DFT results

GaIr2Ni5 (Fmmm)
functional: r2SCAN
bare plasma frequency ωpl: 4.36 eV
vF,rms: 2.87 ×10⁵ m/s
ρ·λ: 9.16 ×10⁻¹⁶ Ω m²
plasma frequency along the direction where it is lowest: 4.03 eV
max. plasma freq.: 4.74 eV
resistivity scaling figure of merit ρλ for the best axis: 7.88 ×10⁻¹⁶ Ω m²

Br6CaPuRb (P-31c)
functional: r2SCAN+U
average Bader volume of Rb: 30.8 Å³
average Bader volume of Ca: 13.9 Å³
average Bader volume of Pu: 21.6 Å³
average Bader volume of Br: 44.7 Å³

PbCd4O5 (I4/m)
functional: r2SCAN
shortest Cd–O distance: 2.26 Å
shortest Pb–O distance: 2.44 Å

AlGe (P-1)
functional: r2SCAN
average volume per atom: 21.2 Å³ per atom

BaBiPt (P-6m2)
functional: r2SCAN+rVV10
magnitude of e²qQ/h at the Bi site: 268 MHz
highest ν_NQR(Bi): 44.6 MHz

ScCo4Ge2 (P42/mnm)
functional: r2SCAN
net magnetization: 0.77 T
spin polarization of the density of states at the Fermi level: -36 %

As2Pt (Pnnm)
functional: r2SCAN
average volume per atom: 18.7 Å³ per atom
lab value: As2Pt (Pa-3): volume 17.70 Å³/atom (diffraction)

FeHf5Zn4 (P4/mmm)
functional: r2SCAN
iron electric field gradient (Vzz): -0.42 ×10²¹ V/m²
asymmetry parameter of the electric field gradient at Fe: 0.00

Co7Ni2Y3 (R-3m)
functional: r2SCAN
net magnetization: 0.66 T
spin polarization of the density of states at the Fermi level: -50 %

Ga3Mg3Pd2Ru (P-62m), 99Ru Mössbauer spectrum
functional: r2SCAN
Ru isomer shift relative to Ru metal: -0.39 mm/s
electric quadrupole interaction parameter eQV_zz for ruthenium: 0.04 mm/s
ruthenium electric field gradient (Vzz): 0.51 ×10²¹ V/m²
asymmetry parameter of the electric field gradient at Ru: 0.00

MgO5Ti2 (Cmc21)
functional: r2SCAN
electron DOS mass mde: 4.3 m0
electron effective density of states (Nc) at room temperature: 2.2e+20 per cm³
E_CB2 − E_CB1: 0.08 eV
hole eff. mass: 2.7 m0
effective hole mass for density of states calculations: 4.9 m0
effective density of states at the valence band edge at room temperature: 2.7e+20 per cm³

Ca2InPt4Si3 (P-4m2)
functional: r2SCAN
calcium electric field gradient (Vzz): 1.62 ×10²¹ V/m²
asymmetry parameter of the electric field gradient at Ca: 0.17
magnitude of e²qQ/h at the Ca site: 1.60 MHz
highest ν_NQR(Ca): 0.341 MHz
indium electric field gradient (Vzz): -7.23 ×10²¹ V/m²
asymmetry parameter of the electric field gradient at In: 0.00